At the DFT (r2SCAN) level, CaZrP (P4/nmm) shows a cell length a of 4.135 Å, a unit cell dimension c of 7.751 Å, a mass density of 4.067 g/cm^3 and a mean nearest-neighbour distance of 2.900 Å. According to DFT (r2SCAN), C4 Nb2 Si1 Ta1 (P3m1) has a cell length a of 3.296 Å, a unit cell dimension c of 11.22 Å, a mass density of 6.963 g/cm^3 and a mean nearest-neighbour distance of 2.015 Å. According to DFT (PBEsol), Ca1 P1 (P-6m2) has a cell length a of 4.428 Å, a unit cell dimension c of 5.494 Å, a mass density of 2.530 g/cm^3 and a mean nearest-neighbour distance of 2.632 Å. At the DFT (r2SCAN) level, ZnSbP (P1) shows a cell length a of 4.464 Å, a b-axis length of 5.984 Å, a unit cell dimension c of 5.962 Å, a mass density of 5.258 g/cm^3, a mean nearest-neighbour distance of 2.413 Å and an average distance from Zn to its 4 nearest neighbors of 2.627 Å. According to DFT (r2SCAN), BaCaAg2P2 (P-3m1) has a cell length a of 4.413 Å, a unit cell dimension c of 8.294 Å, a mass density of 5.401 g/cm^3 and a mean nearest-neighbour distance of 2.786 Å. According to DFT (r2SCAN), ScInAl2N4 (P-4m2) (at 5 GPa) has a cell length a of 3.251 Å, a unit cell dimension c of 9.276 Å, a mass density of 4.569 g/cm^3, a mean nearest-neighbour distance of 1.952 Å, a minimum first-shell coordination distance d_min of Sc of 2.068 Å and a first-shell Sc bond distance (max.) of 2.068 Å. According to hybrid DFT (HSE06), O4 Si1 Ti1 (F-43m) has a cell length a of 7.870 Å, a mass density of 1.907 g/cm^3 and a mean nearest-neighbour distance of 1.646 Å. According to DFT (r2SCAN), wurtzite BeS (under biaxial strain of -1% in the (0001) plane) has a cell length a of 3.403 Å, a unit cell dimension c of 5.684 Å, a mass density of 2.393 g/cm^3, a mean nearest-neighbour distance of 2.094 Å, a minimum first-shell coordination distance d_min of Be of 2.094 Å and a first-shell Be bond distance (max.) of 2.118 Å. When unstrained BeS (cubic, F-43m) is measured, the density is 2.36 g/cm³ (298 K). According to DFT (r2SCAN), Al1 As1 H1 Na1 (P63mc) (pressurized to 12 GPa) has a cell length a of 3.825 Å, a unit cell dimension c of 9.461 Å, a mass density of 3.488 g/cm^3, a mean nearest-neighbour distance of 1.963 Å, a minimum first-shell coordination distance d_min of Al of 1.610 Å and a first-shell Al bond distance (max.) of 1.610 Å. At the DFT (PBEsol) level, ordered Ga0.5Al0.5N (P3m1) (pressurized to 3 GPa) shows a cell length a of 3.131 Å, a unit cell dimension c of 5.070 Å, a mass density of 4.812 g/cm^3, a mean nearest-neighbour distance of 1.899 Å, a minimum first-shell coordination distance d_min of Al of 1.889 Å and a first-shell Al bond distance (max.) of 1.896 Å. According to hybrid DFT (HSE06), Ca4 F4 Se1 Te1 (Cmmm) (under biaxial strain of +3% in the (001) plane) has a cell length a of 5.657 Å, a b-axis length of 12.79 Å, a unit cell dimension c of 5.368 Å, a mass density of 3.788 g/cm^3, a mean nearest-neighbour distance of 2.539 Å and a minimum first-shell coordination distance d_min of F of 2.352 Å. According to hybrid DFT (HSE06), Al1 Cl4 Cu1 (I-4) has a cell length a of 5.789 Å, a unit cell dimension c of 9.980 Å, a mass density of 2.307 g/cm^3, a mean nearest-neighbour distance of 2.188 Å and an average distance from Al to its 4 nearest neighbors of 2.153 Å. According to DFT (r2SCAN), Ag2 Al2 Mg1 (C2/m) (pressurized to 1.5 GPa) has a cell length a of 13.19 Å, a b-axis length of 4.437 Å, a unit cell dimension c of 2.995 Å, a mass density of 5.704 g/cm^3, a mean nearest-neighbour distance of 2.711 Å and a minimum first-shell coordination distance d_min of Ag of 2.642 Å. At the DFT (r2SCAN) level, InGa2AlP4 (P-42m) (+0.5% biaxial strain in the (001) plane) shows a cell length a of 5.589 Å, a unit cell dimension c of 5.554 Å, a mass density of 3.877 g/cm^3, a mean nearest-neighbour distance of 2.399 Å, a minimum first-shell coordination distance d_min of In of 2.516 Å and a first-shell In bond distance (max.) of 2.516 Å. At the hybrid DFT (HSE06) level, Ag1 La1 Se1 Sr1 Te2 (Cmcm) shows a cell length a of 4.496 Å, a b-axis length of 14.66 Å, a unit cell dimension c of 11.23 Å, a mass density of 5.999 g/cm^3 and a mean nearest-neighbour distance of 2.881 Å. At the DFT (r2SCAN) level, C1 N1 (Pnnm) (under biaxial strain of +2.4% in the (010) plane) shows a cell length a of 4.032 Å, a b-axis length of 5.228 Å, a unit cell dimension c of 2.423 Å, a mass density of 3.383 g/cm^3, a mean nearest-neighbour distance of 1.453 Å and a minimum first-shell coordination distance d_min of N of 1.453 Å. In the lab, C1 N1 (Pnnm) shows a = 3.935 Å (single crystal, synchrotron single-crystal XRD, on the paper's own axes). According to DFT (r2SCAN), Br2 Cl4 Cs2 Hf1 (C2/m) has a cell length a of 12.94 Å, a b-axis length of 7.432 Å, a unit cell dimension c of 6.189 Å, a mass density of 4.162 g/cm^3, a mean nearest-neighbour distance of 2.766 Å and a β (conventional cell) of 90.77 deg. At the DFT (r2SCAN) level, Ag3 F1 S1 (R3) shows a cell length a of 6.127 Å, a unit cell dimension c of 8.901 Å, a mass density of 6.449 g/cm^3 and a mean nearest-neighbour distance of 2.341 Å. According to DFT (r2SCAN), Mg1 Rh1 Zn1 Zr1 (F-43m) has a cell length a of 6.458 Å, a mass density of 6.998 g/cm^3 and a mean nearest-neighbour distance of 2.797 Å. According to DFT (PBEsol), Ca1 Hg4 Se4 Te2 Zn1 (Cm) (pressurized to 4 GPa) has a cell length a of 7.433 Å, a b-axis length of 12.86 Å, a unit cell dimension c of 7.084 Å, a mass density of 7.254 g/cm^3, a mean nearest-neighbour distance of 2.545 Å and a mean Ca-site bond distance (CN = 4) of 2.750 Å. At the DFT (r2SCAN) level, Au2Cu (C2/m) shows a cell length a of 4.076 Å, a b-axis length of 4.083 Å, a unit cell dimension c of 5.955 Å, a mass density of 16.27 g/cm^3, a mean nearest-neighbour distance of 2.668 Å and an average distance from Cu to its 12 nearest neighbors of 2.745 Å. According to DFT (r2SCAN), RbBrF6 (R-3m) has a cell length a of 7.761 Å, a unit cell dimension c of 7.574 Å, a mass density of 3.522 g/cm^3 and a mean nearest-neighbour distance of 2.016 Å. According to DFT (r2SCAN), theta-TaN (P-6m2) has a cell length a of 2.940 Å, a unit cell dimension c of 2.889 Å, a mass density of 14.97 g/cm^3, a mean nearest-neighbour distance of 2.229 Å and an average distance from Ta to its 6 nearest neighbors of 2.229 Å. Experimentally, it has a = 2.94, c = 2.89 Å (single crystal, single-crystal XRD). Experimentally, TaN (phase not stated) has a density of 14 g/cm³. At the hybrid DFT (HSE06) level, BaLaAgS3 (Cmcm) (+1.5% uniaxial strain along [001]) shows a cell length a of 4.241 Å, a b-axis length of 13.73 Å, a unit cell dimension c of 10.96 Å, a mass density of 4.998 g/cm^3, a mean nearest-neighbour distance of 2.702 Å and a minimum first-shell coordination distance d_min of S of 2.529 Å. At the r²SCAN+D3(BJ) level, Se3 Sn2 (C2/m) shows a cell length a of 6.922 Å, a b-axis length of 3.990 Å, a unit cell dimension c of 9.689 Å, a mass density of 6.059 g/cm^3, a mean nearest-neighbour distance of 2.774 Å and an average distance from Se to its 3 nearest neighbors of 2.799 Å. At the DFT (PBEsol) level, C2 Cs1 O2 (C2/m) shows a cell length a of 11.18 Å, a b-axis length of 6.990 Å, a unit cell dimension c of 4.783 Å, a mass density of 3.356 g/cm^3, a mean nearest-neighbour distance of 1.608 Å and a β (conventional cell) of 90.69 deg. In the lab, it shows a = 11.177, b = 7.045, c = 4.742 Å (295 K, X-ray powder diffraction, on the paper's own axes). At the DFT (PBEsol) level, Co1 La2 Ru3 (R-3m) shows a cell length a of 5.300 Å, a unit cell dimension c of 13.04 Å, a mass density of 10.05 g/cm^3 and a mean nearest-neighbour distance of 2.803 Å. According to hybrid DFT (HSE06), ordered Cu2HgSi0.5Ge0.5S4 (Pm) (+0.5% [100] uniaxial strain) has a cell length a of 6.346 Å, a b-axis length of 7.671 Å, a unit cell dimension c of 6.549 Å, a mass density of 5.274 g/cm^3, a mean nearest-neighbour distance of 2.267 Å and a minimum first-shell coordination distance d_min of Hg of 2.545 Å. At the DFT (r2SCAN) level, CaAg2Te2 (P-3m1) shows a cell length a of 4.585 Å, a unit cell dimension c of 7.587 Å, a mass density of 6.143 g/cm^3 and a mean nearest-neighbour distance of 2.915 Å. According to DFT (r2SCAN), BiTeF (P63mc) has a cell length a of 4.173 Å, a unit cell dimension c of 11.10 Å, a mass density of 7.052 g/cm^3, a mean nearest-neighbour distance of 2.699 Å, a minimum first-shell coordination distance d_min of Bi of 2.548 Å and a first-shell Bi bond distance (max.) of 2.548 Å. According to hybrid DFT (HSE06), ordered Hg0.5Zn0.5S (Pmn21) has a cell length a of 3.987 Å, a b-axis length of 8.038 Å, a unit cell dimension c of 5.672 Å, a mass density of 6.031 g/cm^3 and a mean nearest-neighbour distance of 2.397 Å. At the DFT (r2SCAN) level, Ag1 Al2 Co4 Cu1 (Cmmm) (under biaxial strain of +1.5% in the (001) plane) shows a cell length a of 5.348 Å, a unit cell dimension c of 5.262 Å, a mass density of 7.453 g/cm^3, a mean nearest-neighbour distance of 2.557 Å, a minimum first-shell coordination distance d_min of Al of 2.587 Å and a first-shell Al bond distance (max.) of 2.674 Å.